Task: estimate the r2SCAN result for GaAl2C (#156).
Answer: mean atomic volume 15.1 Å^3/atom

Q: What does r2SCAN+rVV10 give for Be2SiAs2Te (#119)?
A: The mean atomic volume is 19.9 Å^3/atom.

Task: estimate the r2SCAN result for TiWSi4 (#181).
Answer: mean atomic volume 13.6 Å^3/atom

Q: What does HSE06 give for Mg3Be12Al2N12 (#162)?
A: The mean atomic volume is 7.4 Å^3/atom.

Q: What does r2SCAN give for SnGeTe2 (R-3m)?
A: The mean atomic volume is 31.8 Å^3/atom.

Q: What does r2SCAN give for BaSrZnTe3 (#62)?
A: The mean atomic volume is 36.1 Å^3/atom.

Q: What does r2SCAN+rVV10 give for (C2H6)(CH4)(AsClF2)·2HF (#1)?
A: The mean atomic volume is 10.9 Å^3/atom.

Task: estimate the r2SCAN result for Sc4TaV3Ir8Sb8 (P-4).
Answer: mean atomic volume 19.7 Å^3/atom

Task: estimate the r2SCAN+U result for CuAu2O4 (I41/a).
Answer: mean atomic volume 12.0 Å^3/atom

Q: What does r2SCAN+rVV10 give for AgScS2 (#227)?
A: The mean atomic volume is 19.1 Å^3/atom.

Q: What does r2SCAN give for TiMo2 (#139)?
A: The mean atomic volume is 15.7 Å^3/atom.

Q: What does r2SCAN+rVV10 give for As2TeS2 (#14)?
A: The mean atomic volume is 25.9 Å^3/atom.

Q: What does r2SCAN give for Hf5TaC6 (C2/m)?
A: The mean atomic volume is 12.2 Å^3/atom.

Task: estimate the r2SCAN0 result for HgSi2O5 (P21/c).
Answer: mean atomic volume 15.7 Å^3/atom

Task: estimate the PBEsol result for Zr2Sn (#194).
Answer: mean atomic volume 21.4 Å^3/atom

Task: estimate the r2SCAN+U result for AlV3O6F2 (#51).
Answer: mean atomic volume 10.0 Å^3/atom

Q: What does r2SCAN+rVV10 give for TiRuTe (#216)?
A: The mean atomic volume is 18.8 Å^3/atom.

Q: What does HSE06 give for HgGe4Si3O12 (#173)?
A: The mean atomic volume is 20.2 Å^3/atom.

Q: What does r2SCAN give for Mn2FeC (P21/c)?
A: The mean atomic volume is 10.3 Å^3/atom.

Q: What does r2SCAN give for CaTiO3 (#29)?
A: The mean atomic volume is 11.3 Å^3/atom.
Experiment gives CaTiO3 (Pnma) a volume of 11.18 Å³/atom (diffraction).

Task: estimate the PBEsol result for W2MoO7F2 (#12).
Answer: mean atomic volume 14.1 Å^3/atom

Q: What does rev-vdW-DF2 give for CuTe5 (#63)?
A: The mean atomic volume is 29.1 Å^3/atom.

Task: estimate the r2SCAN result for TlBi (#166).
Answer: mean atomic volume 31.8 Å^3/atom

Task: estimate the r2SCAN result for ErHgTl (#186).
Answer: mean atomic volume 24.9 Å^3/atom